Simulation summary

A Ni substitutional on Co (Ni_Co) in CoAl11 (P-3m1) (1 in 4) was studied in DFT-r2SCAN (remark: doubtful), where its M_tot per cell equals 2.448 μB and its largest local spin magnetic moment μ_spin equals 0.935 μB.
Within DFT-PBEsol, Nb6AgHg3 (Amm2) is found to have an incompressibility of 142 GPa.
SrAg3Ga2 (C2/m) was studied in DFT-PBEsol, where its average DOS within approximately ±0.4 eV of the Fermi level equals 0.442 states/eV per atom, its polycrystalline shear modulus in the Voigt-Reuss-Hill approximation equals 19.09 GPa, its E_Hill equals 52.12 GPa, its ν (Hill average) equals 0.365, its aggregate compressional wave velocity VP equals 3.490 km/s and its polycrystalline transverse sound velocity equals 1.611 km/s.
the MnRhNiAl(110) surface (F-43m) (8.3 Å film) was studied in TM, where its net magnetic moment μ equals 1.1 μB per atom.
Within DFT-r2SCAN, In7GaAs6Sb2 (Pm) is found to have a lattice parameter along the a axis of 10.68 Å, a cell length b of 4.359 Å, a cell parameter along the c axis of 10.70 Å and a β (conventional cell) of 109.5 °.
Within DFT-PBEsol, PbGe2F6 (C2/m) is found to have an electron effective mass of 0.77 m0.
Rb2GeClI2Br (Immm) was studied in vdW-DF2, where its electron effective mass equals 0.25 m0.
the ordered Sc0.2In0.8N(100) surface (I4/m) (7.3 Å film) was studied in MACE-MPA-0 (machine-learned potential) (remark: doubtful: the cells may differ in a second way, such as a distortion that only some of them made, so their differences needn't come from the stated change), where its surface energy per unit area equals 0.7 J m-2.
Within r2SCAN+D3(BJ)-ATM+SOC, TiNbMoAl (P4mm) is found to have an E_form of -0.3 eV atom⁻¹.
Within DD-PBE0, a Ge substitutional on Si (Ge_Si) (6-fold site) in Fe3Al2Si3 (P-1) (1 in 12) is found to have a theoretical largest Eg near the Fermi energy of 0.468 eV and a theoretical energy of the lowest unoccupied state relative to the highest occupied state of 0.468 eV. As measured, undoped Fe3Al2Si3 (P-1) has a band gap of 0.18 eV (polycrystal, Arrhenius plot of resistivity).
Within DFT-r2SCAN, ThPbI2Br4 (Cc) (remark: doubtful) is found to have an electron effective mass of 1.25 m0.
Within HISS, the (101) surface of Rh5Ni4 (I4/mmm) (13.2 Å film) is found to have a net magnetic moment μ of 1.1 μB per atom.
Within EAM (force field), the MoCo8(110) surface (I4/mmm) (15.8 Å film) is found to have a surface energy per unit area of 1.9 J m-2.
A B substitutional on C (B_C) (site 2 of 4) in Ta2Nb4MoC7 (R-3m) (14.3% B) was studied in DFT-PBEsol, where its average DOS within approximately ±0.4 eV of the Fermi level equals 0.386 states/eV per atom.
BaZn3Ga4 (P4/mmm) was studied in HSE12s (remark: doubtful), where its average DOS within approximately ±0.4 eV of the Fermi level equals 0.322 states/eV per atom.
the beta-TiCu3(100) surface (6.4 Å film) was studied in DFT-PBEsol, where its theoretical band gap equals 0.0 eV.
the Ca2Pd2Bi(100) surface (C2/c) (19.4 Å film) was studied in DFT-r2SCAN, where its mean nearest-neighbour distance equals 2.800 Å, its slab thickness between the outermost nuclei equals 17.58 Å and its shortest interatomic distance d_min equals 2.675 Å.
Within DFT-HSE06, the (10-10) surface of YCuPb (P63mc) (11.8 Å film) is found to have a theoretical band gap of 0.0 eV.
A neutral Te-on-Bi antisite in BiTeS2O (P4/nmm) (40-atom cell) was studied in DFT-r2SCAN, where its average outward movement of the atoms coordinating the defect site equals -0.134 Å and its largest host-atom relaxation distance equals 0.145 Å.
Within DFT-HSE06, a Mn substitutional on Co (Mn_Co) in Nb2Fe3Co (R-3m) (1 in 4) is found to have an average DOS within approximately ±0.4 eV of the Fermi level of 0.588 states/eV per atom, a spin polarization near EF of 51.75 %, a M_tot per cell of 41.47 μB and a largest local spin magnetic moment μ_spin of 3.660 μB.
the CuZn2Al(100) surface (Pmmn) (8.6 Å film) was studied in DFT-r2SCAN (remark: doubtful), where its average DOS within approximately ±0.2 eV of the Fermi level equals 0.240 states/eV per atom.
Within DFT-PBEsol, a neutral Zn vacancy (site 2 of 3) in ScAu4Zn3 (P4/mmm) (32-atom cell) is found to have an average DOS within approximately ±0.4 eV of the Fermi level of 0.341 states/eV per atom.
Within DFT-PBEsol, Al substituting for Ni (site 5 of 6) in Co5Pt3Ni6 (P3m1) (16.7% Al) is found to have an average DOS within approximately ±0.4 eV of the Fermi level of 1.246 states/eV per atom, a spin polarization near EF of -59.70 %, a M_tot per cell of 11.77 μB and a largest local spin magnetic moment μ_spin of 1.844 μB.
Within DFT (LDA), a neutral missing In atom (v_In) (next to 2 P and 2 Sb) in In6NPSb4 (Pmm2) (24-atom cell, from the pure elements) (remark: doubtful: it includes the strain energy of another functional's geometry) is found to have a formation energy of 3.1 eV.